θ-alumina by GGA-PBEsol -> atomic volume 9.4 A^3/atom [lab value: volume = 9.37 Å³/atom (diffraction)]
LaOBr [P4/nmm], at 0.5 GPa by HSE -> atomic volume 21.9 A^3/atom [lab value: LaOBr (P4/nmm) at ambient pressure: volume = 21.07 Å³/atom (diffraction)]
tetragonal magnesium lead selenide (Mg2PbSe4) [I-42m, #121] by GGA-PBEsol -> atomic volume 28.3 A^3/atom
hexagonal barium zirconium arsenide (BaZrAs2) [P63/mmc, #194] by WC -> atomic volume 25.9 A^3/atom
perovskite lanthanum yttrium oxide, (001) plane strained biaxially by -2.4% by r²SCAN -> atomic volume 14.9 A^3/atom
trigonal Mg5ZnSe2Te4 [P3m1, #156] by SCAN+rVV10 -> atomic volume 29.8 A^3/atom
tetragonal intermetallic PtPd [I41/amd, #141] by rev-vdW-DF2 -> atomic volume 15.2 A^3/atom
cubic intermetallic HfAgZn2 [Fm-3m, #225] by PBEsol+SOC -> atomic volume 16.0 A^3/atom
tetragonal strontium gold oxide (SrAuO2) [P4/mmm, #123] by DFT-LDA -> atomic volume 14.3 A^3/atom
cubic intermetallic InNbCu4 [F-43m, #216] by PET-OMat-S (machine-learned potential) -> atomic volume 14.4 A^3/atom
trigonal Ga9NAs8 [P31m, #157], (10-10) plane strained biaxially by +2.4% by PET-MAD-S 1.6+D3(BJ) (machine-learned potential) -> atomic volume 21.7 A^3/atom
tetragonal ordered InP0.8Sb0.2 [I-4m2, #119] by GFN1-xTB (tight binding) -> atomic volume 27.9 A^3/atom
Ti2V3Cr [R-3m] by MACE-MPA-0 (machine-learned potential) (remark: doubtful: it relaxed to a cell whose proportions differ from the given one's by over 8%) -> atomic volume 14.7 A^3/atom
Ba3LaO4 [C2/m], -3% biaxial strain in the (001) plane by HISS -> atomic volume 18.9 A^3/atom
rhombohedral ScHBrI [R3m, #160] by rVV10 -> atomic volume 21.9 A^3/atom
tetragonal RbScF2BrCl [I4/mmm, #139] by GGA-PBEsol -> atomic volume 23.8 A^3/atom